r²SCAN predicts that Au7Co (space group Fm-3m) (remark: not the ground state; without LO-TO splitting) has a maximum zone-center phonon frequency (no LO-TO splitting) of 157 cm-1.
r²SCAN gives AgSrSi (space group P63/mmc, #194) (on the lattice of SrCuSi) (remark: without LO-TO splitting) a maximum zone-center phonon frequency (no LO-TO splitting) of 380 cm-1.
EAM (force field) gives L12 AgPt3 (space group Pm-3m, #221) (+1.6% uniaxial strain along [001]) (remark: without LO-TO splitting) a maximum zone-center phonon frequency (no LO-TO splitting) of 187 cm-1.
Experiment gives CdTe (F-43m) a highest zone-centre phonon of 141 cm⁻¹ (Raman scattering). bond-order (force field) predicts that zinc-blende CdTe (space group F-43m) (remark: without LO-TO splitting) has a maximum zone-center phonon frequency (no LO-TO splitting) of 184 cm-1.
PBEsol gives AlLiMg2Se4 (space group Cm, #8) (remark: without LO-TO splitting) a maximum zone-center phonon frequency (no LO-TO splitting) of 403 cm-1.
PBEsol predicts that ordered In0.5Al0.5Sb (space group P-4m2, #115) (+1.6% biaxial strain in the (001) plane, other dimensions held) (remark: without LO-TO splitting) has a maximum zone-center phonon frequency (no LO-TO splitting) of 305 cm-1.
PET-OMat-S (machine-learned potential) predicts that SrCr2C2 (space group I4/mmm) (+1% biaxial strain in the (001) plane) (remark: without LO-TO splitting) has a maximum zone-center phonon frequency (no LO-TO splitting) of 587 cm-1.
HSE06 gives LiAgAl2S4 (space group I-4) (remark: without LO-TO splitting) a maximum zone-center phonon frequency (no LO-TO splitting) of 442 cm-1.
PBEsol predicts that AgF2H (space group P63/mmc, #194) (+4.5% shear strain between [1-100] and [0001]) (remark: without LO-TO splitting) has a maximum zone-center phonon frequency (no LO-TO splitting) of 2128 cm-1.
HSE06 gives La3As2Bi (space group P-3m1, #164) (remark: without LO-TO splitting) a maximum zone-center phonon frequency (no LO-TO splitting) of 176 cm-1.
PET-OMat-S (machine-learned potential) predicts that Rh2ZnIn (space group P4/mmm) (-1% biaxial strain in the (110) plane) (remark: without LO-TO splitting) has a maximum zone-center phonon frequency (no LO-TO splitting) of 207 cm-1.
PBEsol gives GeSi3C6 (space group Cm) (remark: without LO-TO splitting) a maximum zone-center phonon frequency (no LO-TO splitting) of 1077 cm-1.